r2SCAN+rVV10 predicts that Tl3AsSe3 (Cm) has a volume of 30.7 Å³/atom. When Tl3AsSe3 (R3m) is measured, the volume is 28.50 Å³/atom (diffraction).
HSE06 predicts that Zn2SnGeSb4 (I-4) has a theoretical least direct gap of 0.48 eV.
r2SCAN+U predicts that VCa2O3 (C2/m, no. 12) has a bulk modulus of 135 GPa.
r²SCAN gives Fe4Ge (I4/m, no. 87) a largest atomic moment of 2.70 μB, a magnetisation of 1.97 T, a size of the spin polarisation at Fermi level of 34 % and a lead of parallel spins over the best other order of 73 meV per magnetic atom.
r²SCAN predicts that Cs2MnFe(CN)6 (Fm-3m) has a bulk modulus of 55 GPa.
r²SCAN gives AlCuTm (P-62m, no. 189) a bulk modulus of 95 GPa.
r²SCAN predicts that ScSbTe3 (R3m, no. 160) has an electronic permittivity of 17.87.
r²SCAN predicts that Hf2InN (P63/mmc) has a free path beyond which half of the heat is carried at 300 K by the Boltzmann equation in r2SCAN of 41.0 nm, a share of the heat-carrying phonons' scattering that is by four-phonon collisions at 300 K by the Boltzmann equation in r2SCAN of 12.7 % and a rise in the lattice thermal conductivity in r2SCAN at 300 K with one isotope of each element of 5.85 %.